{"compound": "hafnium monosilicide", "space_group": "Pm-3m", "method": "optB88-vdW", "remark": "doubtful", "Fermi velocity averaged over the Fermi surface [10⁵ m/s]": 3.180}
{"compound": "hexagonal tungsten mononitride", "space_group": "P-6m2", "method": "DFT (r2SCAN)", "lowest ω_opt(Γ) (< 0 if imaginary) [cm^-1]": 471.8}
{"compound": "ThSbS", "space_group": "P4/nmm", "method": "DFT (r2SCAN)", "lowest ω_opt(Γ) (< 0 if imaginary) [cm^-1]": 60.34}
{"compound": "AlBN2", "space_group": "P3m1", "system": "-1.5% biaxial strain in the (0001) plane", "method": "DFT-PBE", "computed VBM–CBM gap [eV]": 3.8}
{"compound": "ZrSSe", "system": "2D sheet, +1.6% biaxial strain in its plane", "method": "HSE06@PBE", "computed lowest direct bandgap [eV]": 2.369}
{"compound": "Li5AgO2S", "space_group": "P4/mmm", "system": "+0.75% uniaxial strain along [100]", "method": "optB88-vdW", "effective mass of electrons [m_e]": 0.96}
{"compound": "Ruddlesden-Popper strontium orthostannate", "space_group": "I4/mmm", "system": "+1.2% biaxial strain in the (100) plane", "method": "DFT-PBE", "volume [Å³/atom]": 16}
{"compound": "ordered Ge0.5Si0.5O2", "space_group": "I41/a", "system": "on the lattice of ZrSiO4", "method": "DFT (LDA)", "computed VBM–CBM gap [eV]": 0.7}
{"compound": "hafnium silicate", "space_group": "Fmmm", "system": "-2.4% uniaxial strain along [010]", "method": "DFT-PBEsol", "volume [Å³/atom]": 23, "lab value": "unstrained HfSiO4 (I41/amd): volume 10.73 Å³/atom (diffraction)"}
{"compound": "Cd2GeSiN4", "space_group": "Pc", "method": "DFT-PBE", "crystallographic density Dx [g/cm3]": 6.162, "mean distance to the closest neighbouring atom [angstrom]": 1.918, "a [angstrom]": 5.400, "b-axis lattice constant [angstrom]": 6.863, "unit cell dimension c [angstrom]": 5.549, "angle between the a and c axes of the conventional cell [deg]": 90.03}
{"compound": "MoCrBi4", "space_group": "C2", "method": "revTPSS", "remark": "doubtful: it includes the strain energy of another functional's geometry", "formation energy [eV atom⁻¹]": 0.4}
{"compound": "Mg6HgS7", "space_group": "R-3m", "method": "DFT-PBE", "formation energy [eV atom⁻¹]": -1.2}
{"compound": "gallium", "space_group": "I-43d", "method": "DFT (LDA)", "mean density of states in a window of roughly ±0.2 eV centred on EF [states/eV per atom]": 0.405}
{"compound": "InGaAlP3", "space_group": "Imm2", "system": "+1% biaxial strain in the (001) plane", "method": "PET-OMAD-S (machine-learned potential)", "volume [Å³/atom]": 22}
{"compound": "FeAsI", "space_group": "Pmn21", "method": "DFT-PBE", "effective mass of electrons [m_e]": 1.52}
{"compound": "Ga3As2N", "system": "2D sheet", "method": "DFT (r2SCAN)", "effective mass of electrons [m_e]": 0.10}
{"compound": "SrFeCO2", "space_group": "P4/mmm", "method": "DFT (LDA)", "volume [Å³/atom]": 11}
{"compound": "delta-MoN", "space_group": "P63mc", "system": "-3% uniaxial strain along [0001]", "method": "PET-OMAD-S (machine-learned potential)", "volume [Å³/atom]": 10, "lab value": "unstrained MoN (P63mc): volume 10.01 Å³/atom (diffraction)"}
{"compound": "SrAu2", "space_group": "P6/mmm", "system": "-0.5% biaxial strain in the (0001) plane", "method": "DFT-PBE", "lowest ω_opt(Γ) (< 0 if imaginary) [cm^-1]": 46.50}
{"compound": "MgBiSbSe4", "space_group": "C2/m", "system": "-1% uniaxial strain along [100]", "method": "DFT-PBEsol", "computed lowest direct bandgap [eV]": 1.067}
{"compound": "WC-type niobium nitride", "system": "at 9 GPa", "method": "AM05", "volume [Å³/atom]": 11, "lab value": "NbN (P-6m2) at ambient pressure: volume 10.44 Å³/atom (diffraction)"}
{"compound": "A15 Mo3Pt", "system": "-2.4% uniaxial strain along [111]", "method": "MACE-MPA-0 (machine-learned potential)", "volume [Å³/atom]": 16, "lab value": "unstrained Mo3Pt (Pm-3n): volume 15.50 Å³/atom (diffraction)"}
{"compound": "Cd4MnO5", "space_group": "C2/m", "method": "PBE+U", "a [angstrom]": 14.60, "b-axis lattice constant [angstrom]": 3.338, "unit cell dimension c [angstrom]": 11.10, "angle between the a and c axes of the conventional cell [deg]": 102.1}
{"compound": "HfSnO4", "space_group": "Cm", "method": "DFT-PBEsol", "formation energy [eV atom⁻¹]": -2.6}